DFT (r2SCAN) gives Sr2VN3 (space group C2/c, #15) an atomic volume of 16 Å³/atom.

DFT (r2SCAN) gives HfCrB4 (space group Cmmm, #65) an atomic volume of 9 Å³/atom.

DFT (r2SCAN) gives Mn2Fe3Ga3 (space group C2/m, #12) an atomic volume of 13 Å³/atom.

DFT (r2SCAN) gives HfTi3O8 (space group P-1) an atomic volume of 10 Å³/atom.

DFT (r2SCAN) predicts that Zr3S4 (space group C2/m) has an atomic volume of 20 Å³/atom.

DFT (r2SCAN) predicts that Ni7Ge3 (space group C2/m) has an atomic volume of 11 Å³/atom.

r²SCAN+rVV10 predicts that Rh2NbIn (space group Fm-3m) has an atomic volume of 16 Å³/atom.

DFT (r2SCAN) gives AcRh3Sn2 (space group P6/mmm, #191) an atomic volume of 21 Å³/atom.

r²SCAN+rVV10 predicts that FeV2Se5 (space group Cmcm, #63) has an atomic volume of 21 Å³/atom.

r²SCAN+rVV10 gives Ag3AsSe4 (space group Pmn2_1, #31) an atomic volume of 25 Å³/atom.

r²SCAN+rVV10 predicts that RhBi2 (space group P21/c) has an atomic volume of 24 Å³/atom. In experiments on it, the volume is 24.14 Å³/atom (diffraction).

DFT-PBEsol gives InZr3N2 (space group P6_3/mmc, #194) an atomic volume of 15 Å³/atom.

DFT (r2SCAN) predicts that RaSr3Ti4O12 (space group P4/mmm) has an atomic volume of 12 Å³/atom.

r²SCAN+U predicts that CoMn(PO4)2 (space group P2_1/m, #11) has an atomic volume of 11 Å³/atom.

r²SCAN+rVV10 gives CdIn4P4Se (space group R3m, #160) an atomic volume of 26 Å³/atom.

hybrid DFT (HSE06) predicts that LaCdPO (space group P4/nmm, #129) has an atomic volume of 20 Å³/atom.